Computed values

Within hybrid DFT (HSE06), Te in C2 is found to have a calculated band gap of 0.6 eV. Experimentally, Te (P3221) has a band gap of 0.33 eV.
Within DFT (PBEsol), the (010) face of Al3PAs2 in Cc (17.9 Å film) is found to have an ionization energy of 5.4 eV.
Within DFT (PBEsol), N_O (6-fold site) in SrRuO3 in I4/mcm (16.7% N) is found to have a density of states within about 0.4 eV of the Fermi level of 0.430 states/eV per atom, a spin polarisation near the Fermi level of -25.90 %, a net spin moment of the cell of 0.948 μB and a largest spin moment on one atom of 0.329 μB.
Within DFT-LDA, Ge substituting for Al (site 1 of 3) in InAl3O6 in R3 (1 in 12) is found to have a calculated widest gap near the Fermi level of 3.333 eV and a calculated gap between filled and empty levels of 0.000 eV.